Task: estimate the PBEsol result for the (100) face of RuNiSi4 (C2/m) (film thickness 18.6 Å).
Answer: calculated band-gap energy 0.00 eV

Task: estimate the HSE06 result for SiSn (F-43m).
Answer: calculated band-gap energy 1.02 eV

Q: What does PBE give for the (10-10) face of In3Al3P3Sb2As (P31m) (film thickness 6.3 Å)?
A: The calculated band-gap energy is 0.59 eV.

Task: estimate the LDA result for the (111) surface of Pd3In (Pm-3m) (4.5 Å film).
Answer: calculated band-gap energy 0.00 eV

Q: What does PBE0 give for MgV2O6 (C2/m)?
A: The calculated band-gap energy is 4.81 eV.

Task: estimate the PBE result for the (11-20) face of AgCoNiAl3 (P3m1) (film thickness 8.4 Å).
Answer: calculated band-gap energy 0.00 eV

Task: estimate the PBE result for the (11-20) face of MgCdZnTe3 (P3m1) (film thickness 6.8 Å).
Answer: calculated band-gap energy 1.81 eV

Q: What does LDA give for Pb3ZrTi2O9 (Pm)?
A: The calculated band-gap energy is 2.00 eV.

Q: What does HSE06@PBE give for the (001) face of KSbS2 (C2/c) (film thickness 5.9 Å)?
A: The calculated band-gap energy is 2.20 eV.
As measured, bulk KSbS2 (C2/c) has a band gap of 1.67 eV (polycrystal, 300 K, database entry flagged as not calculated).

Q: What does PBEsol give for the (001) face of m-hafnia (film thickness 5.2 Å)?
A: The calculated band-gap energy is 4.29 eV.
In the lab, bulk HfO2 (monoclinic, P21/c) shows a band gap of 5.8 eV.

Q: What does LDA give for Cd2Ag2AsPO8 (Amm2)?
A: The calculated band-gap energy is 0.47 eV.

Task: estimate the PBEsol result for the (100) face of titanium orthosilicate (TiSiO4) (Cmmm) (film thickness 9.4 Å).
Answer: calculated band-gap energy 0.70 eV

Q: What does PBEsol give for OsSbSe (P2_1/c)?
A: The calculated band-gap energy is 1.15 eV.

Q: What does LDA give for a sheet of InTe (R3m) (1 layer)?
A: The calculated band-gap energy is 1.54 eV.
In experiments on InTe (P63/mmc), the band gap is 1.8 eV (film, 2 layers, scanning tunnelling spectroscopy).

Q: What does LAK give for AlBAs2 (R3m)?
A: The calculated band-gap energy is 0.96 eV.

Q: What does HSE06+D3(BJ) give for a sheet of AsI3 (P-31m) (2 layers)?
A: The calculated band-gap energy is 2.71 eV.
Experiment gives bulk AsI3 (R-3) a band gap of 2.31 eV (90 K, indirect, optical absorption).